DFT results

Cd₃PBrI₂ (Pm, no. 6), -0.75% uniaxial strain along [010] / GGA-PBEsol / lowest optical phonon at the zone centre (negative if imaginary): 23.17 cm⁻¹
Ir2InGe (P4/mmm) / GGA-PBEsol / bulk modulus: 212 GPa
RbCsHCl (R3m, no. 160), +1.6% biaxial strain in the (0001) plane, other dimensions held / GGA-PBEsol / lowest optical phonon at the zone centre (negative if imaginary): 47.74 cm⁻¹
BiCaSrI (R3m, no. 160) / GGA-PBEsol / hole mass (harmonic mean over directions): 0.339 m_e / shear modulus (Hill average): 13.43 GPa / Young's modulus (Hill average): 34.00 GPa / elastic constant C11: 46.26 GPa / elastic constant C12: 16.91 GPa
Ga₆Si₅ (R3̄c, no. 167) / HSE / formation energy: 0.15 eV/atom
ScSeH (P6̄m2, no. 187) / HSE / calculated band gap: 1.50 eV
In₂CN₂O₂ (P6₃/mmc, no. 194) / GGA-PBEsol / formation energy: -0.70 eV/atom
Ba₂Sb₂O₅ (P2₁/c, no. 14) / DSH / calculated smallest direct gap: 3.630 eV
gallium phosphate (I4̄, no. 82), +1% uniaxial strain along [110] / HSE / volume: 15.5 Å³/atom; vs expt.: unstrained GaPO4 (P3121): volume = 12.60 Å³/atom (173 K, diffraction)
PtPdCuSn (I-4m2) / HSEsol / density of states within about 0.2 eV of the Fermi level: 0.248 states/eV per atom / mean Fermi velocity: 10.56 10⁵ m/s
ZnHg₂Cd₂Se₅ (Cm, no. 8), +1.5% biaxial strain in the (001) plane, other dimensions held / r²SCAN+SOC / calculated smallest direct gap: 0.235 eV
BiAlO₃ (C2/m, no. 12), +2% biaxial strain in the (001) plane / GGA-PBEsol / lowest optical phonon at the zone centre (negative if imaginary): 66.34 cm⁻¹